Computed values

In the lab, Cs2SnCl6 (Fm-3m) shows an optical gap of 4.89 eV (powder, diffuse reflectance). According to HSE06@PBE, vacancy-ordered double perovskite Cs₂SnCl₆ has a computed band gap of 4.0 eV.
At the AM05 level, FeCo2Ni3 (space group P4mm) shows a computed band gap of 0.0 eV.